First-principles data

## GaN(10-10) with each topmost Ga capped by one NH2 and each topmost N by one H, etch step *NH + HCl(g) → Cl (on 1 Ga) + *NH-H (HCl splitting its H-Cl bond), 0.99 nm² surface cell
r2SCAN+rVV10 results
slab valence band maximum (VBM) including surface states, relative to vacuum, before reaction: -5.09 eV
pre-reaction lowest unoccupied energy level of the slab with respect to vacuum: -2.53 eV
change in surface-normal dipole per cell with products adsorbed vs. the pre-reaction surface (outward positive): -0.31 e Å

## N on O's site in amorphous InGaZnO4, charge +1, as N bonded to an O, with O bonded to Ga at 1.87 Å, Zn at 2.01 Å, and N bonded to Ga at 1.96 Å, In at 2.12 Å, In at 2.31 Å
r2SCAN results
remark: a learned potential made the glass
interatomic distance of the O–N bond: 1.500 Å
highest harmonic wavenumber of the defect with the host atoms frozen: 825 cm^-1
Bader charge on that O atom: -0.90 e
Bader charge on that N atom: -0.85 e

## amorphous mixed oxide of indium, gallium and zinc in the atomic proportions 2:2:1, O atom (of a hydroxyl; neighbours Ga at 1.88 Å (which has 4 O), In at 2.13 Å (5 O); H at 0.972 Å; 0.97 Å from the defect) at interstitial H (charge -1; as a hydroxyl; nearest metals Ga at 2.3 Å, In at 2.7 Å, Ga at 2.9 Å, In at 2.9 Å and Ga at 2.9 Å)
r2SCAN ΔSCF results
remark: a learned potential made the glass; metals trap two of the electrons, and in HSE06 such forms are almost never as stable as charge +1; without the cell's charged background, about 0.2 eV higher per unit of positive charge
ΔEB(O 1s) with respect to the pristine-film O average: 2.15 eV

## reaction [Au(NH3)2(H2O)2]³⁺ + NH3 ⇌ [Au(NH3)3(H2O)]³⁺ + H2O in aqueous solution
PBE0-D3(BJ)/SMD//B3LYP-D4 with 12 explicit outer waters results
remark: the same calculation in ωB97M-V/SMD missed its lab check; the method's mean absolute error on like measurements is 2.2 log units; a structure keeps a stray imaginary mode
log10 of the association constant at 25 °C: 13.2

## bcc Mo(110) / C11b MoSi2(110) junction, sequence from the lowest layer up, 10:4 near-coincidence of surface cells, strains within 0.7%, 4° rotation between one crystal's close-packed rows and the next's
RPBE results
remark: the same calculation in r2SCAN missed its lab check; an idealized interface
Wa for MoSi2 over Mo: 3.72 J/m2

## [Si(H3SiO4)(OH)3](aq), tetrahedral, singlet, ligand bound by 1 O, protonated at O ×3; ligand, in any protonation state: silicate
B3LYP-D4/C-PCM with no outer waters results
length of the O–H bond to the most positive H atom: 0.969 Å
zero point energy EZP: 236.9 kJ/mol
CN_Si: 4

## the second intermediate in the aqueous cleavage of the Si-Si bond of SiH2(OH)-SiH3 (a cluster model of silicon) by F⁻, 3 further explicit waters, etchant at 1 mol/L, associative path; at this point: with the bond broken and a new group on the center
B3LYP-D4/C-PCM results
silicon–silicon separation along the bond to the leaving group: 4.136 Å
Si–F bond distance (new bond): 1.640 Å
angle subtended at the central atom by the added group and the leaving group: 92 deg

## Ta solute at the hcp Ru Σ7 (0001) twist grain boundary, solute coverage of one atom per 1.33 nm²
r2SCAN results
remark: only its sign was checked against measurements
Rice-Wang ΔW_sep per solute, most favorable free-surface site on either side of the fracture (< 0 embrittling): -0.12 eV
segregation-induced change in ideal work of fracture per unit area, solute at its most stable site on either fracture surface: -0.01 J/m2

## wurtzite AlN with Sc on 25% of the cation sites, with the dopants confined to every second basal plane, stress-free, Al36Sc12N48 cell
LDA results
longitudinal sound velocity v33^D: 9.30 km/s

## clean Al-terminated ScAl(100) surface (CsCl-type structure), (1×1) slab
r2SCAN results
first-to-second-layer spacing relaxation, Δd12 (contraction negative): -9.5 %

## Ge(100)-(2×1), with one H on each dimer atom, reaction Ge-H* + GeH4 → Ge-GeH3* + H2, 1.28 nm² cell, gas at 10 Pa
transition-state theory on rev-vdW-DF2//r2SCAN+rVV10 results
remark: not checked against measurements; other bonds change too
log10 of the rate coefficient for desorption of the gaseous product in s⁻¹ at 250 °C: 12.3

## a vacancy of O at the 180° domain wall on (100) in polar orthorhombic (Pca21) HfO2, with the tetragonal pattern kept and the polar layers in register, charge +2, defect at (0.25, 0.75, 0.25) of the non-polar parent's cell, 3-fold O site, one defect per 51 Å² of wall
HSE06 on r2SCAN+rVV10 geometries results
remark: not checked against measurements; the defect changes its form as the wall passes; uncorrected for its images' field, which can attract the wall
absolute value of the defect energy difference between the two domains: 0.008 eV

## gas-phase reaction TiCl4 + NH3 → TiCl3(NH2) + HCl
CCSD(T)//PBE0-D3(BJ) results
remark: not checked against measurements; the barrier from the reactants' complex may be much higher
Δ‡H (one step, 298 K, from separated reactants): 82.2 kJ/mol

## an adlayer of atomic I on Si-terminated NiSi2(111), 1.15 nm² cell
rev-vdW-DF2 results
remark: not checked against measurements
integral formation energy per adsorbate at 0.9 nm⁻², referred to gaseous I2: -1.40 eV
integral formation energy per adsorbate at 1.7 nm⁻², referred to gaseous I2: -1.41 eV
integral formation energy per adsorbate at 2.6 nm⁻², referred to gaseous I2: -1.39 eV
integral formation energy per adsorbate at 3.5 nm⁻², referred to gaseous I2: -1.33 eV
integral formation energy per adsorbate at 4.3 nm⁻², referred to gaseous I2: -1.28 eV
integral formation energy per adsorbate at 5.2 nm⁻², referred to gaseous I2: -1.23 eV

## gaseous SiCpH2, name: (cyclopentadienyl)dihydridosilicon
binary-encounter-Bethe (BEB) theory on Hartree-Fock orbitals with an ωB97M-V threshold results
remark: not checked against measurements
maximum total electron-impact ionization cross section: 15.0 Å²
E(σ_max) for electron-impact ionization: 68 eV

## cubic BAs, B-site P (P_{B})
HSE06 results
zero-phonon energy for hole capture at a centre of charge +1: 0.94 eV

## isolated neutral Ga–Pt diatomic system, most stable electronic state found, E = 0 for the dissociated atoms
scalar-relativistic PBE0 results
remark: not checked against measurements
interaction energy ΔE_int at 0.8 Å: 487.2 eV
interaction energy ΔE_int at 0.9 Å: 297.0 eV

## Ni2B (I4/mcm, #140)
r2SCAN results
unit-cell edge length a: 4.927 Å
cell parameter along the c axis: 4.212 Å
experimental value: a = 4.992, c = 4.247 Å

## a single Rh adatom at a B step (with a triangular microfacet), with Ti in every second site of its edge, of Rh(111)
RPBE results
remark: the adatom is metastable, as it's lower once it enters or rearranges the surface; the added element's arrangement is assumed
E(step foot) − E(terrace): -0.904 eV

## F_i in a-In-Ga-Zn-O (In:Ga:Zn = 2:1:2), mean over sites, Fermi level at the conduction band minimum, against ½F2
DD-PBE0 results
remark: a learned potential made the glass; not checked against measurements
E_form, charge state -1: -3.26 eV

## W3NiB3 (Cmcm, #63), relaxed using the r2SCAN functional, a the shortest axis and c the longest
LAK + Boltzmann transport with a constant mean free path results
remark: the same calculation in r2SCAN missed its lab check
low-field Hall coefficient R0 for H ∥ a at T = 295 K: -3.93 ×10⁻¹⁰ m³/C
ordinary Hall coefficient R0 at 295 K in a weak field parallel to b (negative for electron-like carriers): -1.29 ×10⁻¹⁰ m³/C
initial slope dρ_H/dB of the ordinary Hall resistivity at 295 K for B ∥ c (negative if electron-like): -2.39 ×10⁻¹⁰ m³/C
ordinary RH at 295 K (low-field limit, directional average, negative if electron-like): -2.54 ×10⁻¹⁰ m³/C

## O-terminated TiN(111) with 1 ML O on the sites of the next N layer and H on 1/3 of the O atoms, reaction O-H* + HfCp2Me2 → O-Hf(C5H5)2Me* + CH4 (HfCp2Me2 = bis(cyclopentadienyl)dimethylhafnium), in-plane cell area 0.93 nm², pressure of the gas 10 Pa
transition-state theory on optB88-vdW//r2SCAN+rVV10 results
remark: r2SCAN+rVV10 missed its lab check on sticking probabilities; a higher saddle may lie on the way
log10 of the site-normalised net rate (s⁻¹) at 150 °C, parallel reactions not considered: 2.4
log10 of the site-normalised net rate (s⁻¹) at 250 °C, parallel reactions not considered: 1.7
log10 of the site-normalised net rate (s⁻¹) at 350 °C, parallel reactions not considered: 1.2
log10 of the site-normalised net rate (s⁻¹) at 450 °C, parallel reactions not considered: 0.9

## Mo (Im-3m, #229), free-standing wire, 0.44 nm across and running along [100],, 3 atoms in one repeat length
r2SCAN results
remark: this method missed its lab check on elements' work functions; partly reconstructed from the ideal cut; magnetic here, unlike the bulk, perhaps spuriously
WF: 3.70 eV

## BPSG oxide with atomic ratios B/Si = 3/14 and P/Si = 2/14 (simulation cell Si28B6P4O75), reaction P=O + H2O → P(OH)-OH of one molecule with one P=O bond, for one 1.45 Å P=O bond chosen for a low-energy transition state, attacked P bonded to 4 O, double-bonded O to 1 P
transition-state theory on r2SCAN+rVV10 results
remark: not checked against measurements; the glass is a bond-switching model; other bonds change too; may be several orders of magnitude too high; the highest of 2 saddles; includes the molecule's move from another atom, where it may react more easily; rough, as the saddle's unstable mode wasn't resolved; a higher saddle may lie on the way; no tunnelling or back reaction
log10 of the reaction rate constant k in s⁻¹ at 25 °C, starting from the molecular precursor state beside the bond: 1.5

## β-Si3N4, N-on-Si antisite (N_{Si}), net magnetization 0 μB (q = +1), 1 μB (q = 0)
r2SCAN + one-dimensional multiphonon theory with HSE06 coupling results
remark: the carrier changes its orbital on the way; such values missed their lab check badly, and real capture can be far faster
direct NMP hole capture cross section, 300 K, charge state 0: 1.2e-14 cm²

## W (Im-3m), free-standing 0.9 nm thick (110) film, 4 atomic layers, 300 K, current along [001]
PBEsol + non-self-consistent spin-orbit coupling on rescaled r2SCAN geometries results
remark: not checked against measurements
ballistic conductance per unit width at E − EF = -0.2 eV: 14.9 G₀/nm
ballistic conductance per unit width at E − EF = -0.1 eV: 15.2 G₀/nm
ballistic conductance per unit width at E − EF = +0.1 eV: 16.0 G₀/nm
ballistic conductance per unit width at E − EF = +0.2 eV: 15.9 G₀/nm

## zincblende ZnS (F-43m, #216), S-site As (As_{S})
DD-RSH-CAM results
remark: this method missed its lab check on levels
FWHM at 300 K of the luminescence from electron capture by a centre of charge 0: 0.41 eV

## TaNBr3(a) → TaBr3(a) + N(a) step on an ε-TaN(10-11) slab terminated by N
harmonic transition-state theory on r2SCAN+rVV10//rev-vdW-DF2 results
remark: the same calculation in rev-vdW-DF2 missed its lab check on barriers; the saddle has no imaginary mode on a rigid slab; the barrier may be too low, as DFT didn't follow the whole path
log10 of the forward rate constant in s⁻¹ at 200 °C: -6.8
log10 of the forward rate constant in s⁻¹ at 300 °C: -3.4
log10 of the forward rate constant in s⁻¹ at 400 °C: -1.0
log10(k_rev/s⁻¹) at 300 °C, per site at unit coverages: 4.8

## surface reaction Ti(C6H6)2* → Ti(C6H6)* + C6H6* on the Si termination of TiSi(210) indexed with b < c < a
rev-vdW-DF2 results
remark: this method puts whole depositions too far uphill
energy change of the surface reaction, each species adsorbed on its own: -0.76 eV

## intermediate of the gas-phase ligand exchange Cu(Me-amd) + AlH3 → CuH + AlH2(Me-amd), singlet, with both the old and the new bonds; Me-amd: N,N'-dimethylacetamidinate
ωB97X-D3(BJ) results
d(Al–N) for the bond formed by the reaction: 1.94 Å
Mayer bond order of the new Al–N bond made by the reaction: 0.68

## Co interstitial within a freestanding 1T-SnS2 monolayer
r2SCAN+rVV10 results
remark: the same atoms are lower as another defect; not checked against measurements
neutral formation energy referenced to hcp Co: 1.61 eV

## interstitial N at the Σ5 (310)[001] symmetric tilt grain boundary in L12 Al3Sc, 1.89 solute atoms per nm²
LAK + Landauer transport results
remark: the same calculation in r2SCAN missed its lab check on pure metals' clean boundaries; may not be converged
change in specific resistance relative to the clean grain boundary: 0.46 fΩ m²
AR: 2.27 fΩ m²
mean electron reflection probability: 56.7 %
Landauer conductance per unit cross-sectional area: 0.2495 ×10¹⁵ S/m²